DFT results

Cs1 Ge1 P3 Zn2 (Ama2)
functional: r2SCAN meta-GGA
crystal density: 4.52 g/cm^3
energy above the convex hull of competing phases: 7 meV atom⁻¹
E_coh: 2.91 eV atom⁻¹

ordered Bi2Se1.5S1.5 (Pmc2_1)
functional: AMSET without the carriers' screening of phonons (r2SCAN's bands fitted to HSE06's, with spin-orbit coupling)
fraction of electron scattering due to polar phonons in the pure crystal at 300 K: 97 %
best-to-worst-axis S²σ ratio at 300 K from AMSET, at the electron concentration that maximizes the best-axis S²σ: 2.7
AMSET-calculated best-axis power factor (PF) at 300 K, maximized over electron concentration: 6.5 μW/(cm K²)
electrical conductivity at an electron concentration of 10¹⁹ cm⁻³ and 300 K (AMSET): 34 S/cm
electron drift mobility μ computed using AMSET at a carrier density of 10¹⁹ cm⁻³ and 300 K: 21 cm² V⁻¹ s⁻¹

(112)-oriented Ba4 O4 Sc1 surface (I4/m)
functional: DFT (PBEsol)
γ_surf: 0.45 J m⁻²

H3 Ni1 Sm1 (Cmcm)
functional: r2SCAN meta-GGA
average volume per atom: 9.9 A^3/atom

beta-ruthenium tetraphosphide (P-1), temperature: 600, bands: hse06, carriers: holes, doping: 19
functional: AMSET without the carriers' screening of phonons (r2SCAN's bands fitted to HSE06's, with spin-orbit coupling)
Seebeck coefficient calculated with AMSET at 600 K and a hole concentration of 10¹⁹ cm⁻³: 475 uV/K
maximum p-type power factor at 600 K from AMSET: 41.9 μW/(cm K²)
p-type PF_max (AMSET, best axis, 600 K): 80.0 μW/(cm K²)
thermoelectric power factor (PF) anisotropy ratio, best/worst axis, with hole doping optimized for the best axis (AMSET, T = 600 K): 4.2
figure of merit zT at 600 K and optimal hole doping, using an assumed value of κ_l: 1.48

NaCa2Zn4N4F (P21/m)
functional: r2SCAN meta-GGA
K_0: 103 GPa

Cu1 Sb1 Se1 Te1 (Cmc2_1)
functional: r2SCAN meta-GGA
calculated Kane energy at the minimum direct band gap: 0.39 eV

titanite-type CaGe2O5 (C2/c)
functional: r2SCAN+rVV10
average volume per atom: 11.3 A^3/atom
measured: CaGe2O5 (P1): volume = 11.28 Å³/atom (diffraction)